Calculated properties

Within PET-OMat-S (machine-learned potential), SnGeSi2P4 (space group I-4) is found to have an elastic modulus C11 of 104.2 GPa, an elastic modulus C12 of 54.06 GPa, an elastic modulus C13 of 27.28 GPa, an elastic modulus C33 of 45.82 GPa and an elastic modulus C44 of 21.05 GPa.

Within DFT (PBEsol), CoFe₂Cr (space group I4/mmm) (remark: doubtful) is found to have a cell volume per atom of 10.4 Å3/atom.

SnSi₂O₆ (space group C222) (pressurized to 4 GPa) was studied in DFT (PBE) (remark: doubtful), where its hole effective mass (harmonic mean over directions) equals 1.789 m_0.

Within GW (G0W0 from PBEsol), BiSbSe2Te (space group R3m) is found to have a calculated direct gap E_g,dir of 0.575 eV. In experiments on BiSbSe2Te (tetradymite solid solution, R-3m), the band gap is 0.3 eV (77 K, scanning tunneling spectroscopy).

Within r2SCAN meta-GGA, NiTi₃Si₄ (space group Pm) ([010] axis strained uniaxially by +1.5%) is found to have a cell volume per atom of 14.0 Å3/atom.

MoGa₂O₆ (space group P4₂/mnm) was studied in DFT (PBE), where its minimum optical phonon frequency ω_min at the Γ point (imaginary modes negative) equals -27.90 cm⁻¹.

Within r2SCAN meta-GGA, Nb2CN (space group Imm2) (+1.5% biaxial strain in the (010) plane) is found to have a cell volume per atom of 11.7 Å3/atom.

ZrHf₃C₃As (space group Pmmm) was studied in MACE-MPA-0 (machine-learned potential), where its formation enthalpy equals -0.80 eV atom⁻¹.

Within DFT (PBE), ZrSi3C2Ge2 (space group P3m1) is found to have a formation enthalpy of 0.05 eV atom⁻¹.

Al3GaAs4 (space group P-43m) (+3% biaxial strain in the (111) plane) was studied in HSE06 hybrid DFT (remark: doubtful: it includes the strain energy of another functional's geometry), where its total energy per atom referenced to zero strain equals 35.71 meV per atom.

Within MACE-MPA-0 (machine-learned potential), YSc4AlN6 (space group P4mm) (-2% biaxial strain in the (001) plane) is found to have a total energy per atom referenced to zero strain of 7.445 meV per atom and an average in-plane stress (tensile positive) of -5.961 GPa.

Within DFT (PBE), an ultrathin sheet of MoWSe₄ (-1% in-plane biaxial strain) is found to have a minimum optical phonon frequency ω_min at the Γ point (imaginary modes negative) of 102.6 cm⁻¹.

Within MS2, H₁₂CuSnN₂O₆ (space group P1̄) is found to have a net spin moment of 0.05 Bohr magnetons per atom.

perovskite VSrO₃ ((110) plane strained biaxially by -2.4%) was studied in DFT (PBEsol), where its cell volume per atom equals 10.8 Å3/atom. As measured, unstrained VSrO3 (Pm-3m) has a volume of 11.35 Å³/atom (diffraction).

PdNi₂TaTi₂Ge₃ (space group Amm2) ((001) plane strained biaxially by +0.75%) was studied in SevenNet-l3i5 (machine-learned potential), where its total energy per atom referenced to zero strain equals 1.225 meV per atom and its average in-plane stress (tensile positive) equals 1.765 GPa.

Within MACE-MPA-0 (machine-learned potential), Si₅C₄Ge (space group I4̄m2) is found to have a formation enthalpy of -0.08 eV atom⁻¹.

Within MACE-MPA-0 (machine-learned potential), TiTaNbRu9 (space group P4mm) is found to have an incompressibility of 246 GPa.

Within DFT (PBEsol), Al₂Ni₉Nb (space group P4/mmm) (+1.5% strain along [100], no Poisson relaxation) is found to have a calculated bandgap of 0.00 eV.

Within DFT (PBEsol), Pt2Mo-type VNi2 (space group Immm) (-1% uniaxial strain along [010]) is found to have a cell parameter a of 2.504 Å, a cell parameter along the b axis of 3.487 Å, a cell parameter along the c axis of 7.530 Å, a volumetric mass density of 8.502 g cm⁻³, an average distance from each atom to its closest neighbor of 2.483 Å and a shortest center-to-vertex distance in the Ni coordination polyhedron of 2.480 Å. Experimentally, VNi2 (Immm) has a = 2.559, b = 3.549, c = 7.641 Å (diffraction, on the paper's own axes).

Within DFT (PBEsol), Be2C (space group Fm-3m) (+0.8% biaxial strain in the (110) plane) is found to have a total energy per atom referenced to zero strain of 1.425 meV per atom and an average in-plane stress (tensile positive) of 4.255 GPa.

Hg₆SSe₅ (space group P3m1) was studied in LAK (remark: doubtful: it includes the strain energy of another functional's geometry), where its formation enthalpy equals -0.06 eV atom⁻¹.

SnCuAg₂ (space group P2₁/m) was studied in PET-MAD-S 1.6 (machine-learned potential), where its formation enthalpy equals 0.07 eV atom⁻¹.

MnLaSi (space group P4/nmm) was studied in r2SCAN meta-GGA (remark: doubtful: it includes the strain energy of another functional's geometry), where its formation enthalpy equals -0.48 eV atom⁻¹.

VTaO4 (space group Cmmm) was studied in DFT (PBE), where its N(E) within ~0.2 eV of E_F equals 0.515 states/eV per atom, its spin polarisation in the vicinity of the Fermi level equals 94.56 %, its G_VRH equals 93.57 GPa, its VRH Young's modulus equals 243.3 GPa, its largest local magnetic moment (spin contribution) equals 1.755 Bohr magnetons and its VRH Poisson's ratio equals 0.300.

HfOS (space group P2₁3) was studied in DFT (PBEsol), where its G_VRH equals 63.99 GPa, its VRH Young's modulus equals 168.6 GPa, its elastic modulus C11 equals 234.7 GPa, its elastic modulus C12 equals 113.4 GPa and its elastic modulus C44 equals 66.31 GPa.

Within DFT (PBE), Al2In2BiAs2Sb (space group Pmm2) (-3% uniaxial strain along [010]) is found to have a maximum first-shell Al–neighbour separation r_max of 2.739 Å and an average Poisson strain of 0.839 %.

GeWO₅ (space group Pmc2₁) was studied in PET-OMat-S (machine-learned potential), where its cell volume per atom equals 12.7 Å3/atom.

Within DFT (PBEsol), Na2PO8Cl (space group P3) (-1.5% uniaxial strain along [0001]) is found to have a cell volume per atom of 26.0 Å3/atom.

Within r2SCAN meta-GGA, PbSnSSe (space group R3m) is found to have a cell volume per atom of 27.0 Å3/atom.

Within PET-MAD-S 1.6 (machine-learned potential), an ultrathin sheet of GaSBr (+1% in-plane biaxial strain) (remark: without LO-TO splitting) is found to have a highest phonon wavenumber at q = 0 (without LO–TO splitting) of 362 cm⁻¹.

AsAl₂BN₄ (space group Cm) (pressurized to 6 GPa) was studied in PET-OMAD-S (machine-learned potential), where its cell volume per atom equals 9.1 Å3/atom.

Within PBE+D3, HgCdBr₄ (space group P4̄m2) is found to have a hole effective mass (harmonic mean over directions) of 0.832 m_0, a G_VRH of 3.71 GPa, a VRH Young's modulus of 10.29 GPa, an elastic modulus C11 of 33.17 GPa and an elastic modulus C12 of 5.31 GPa.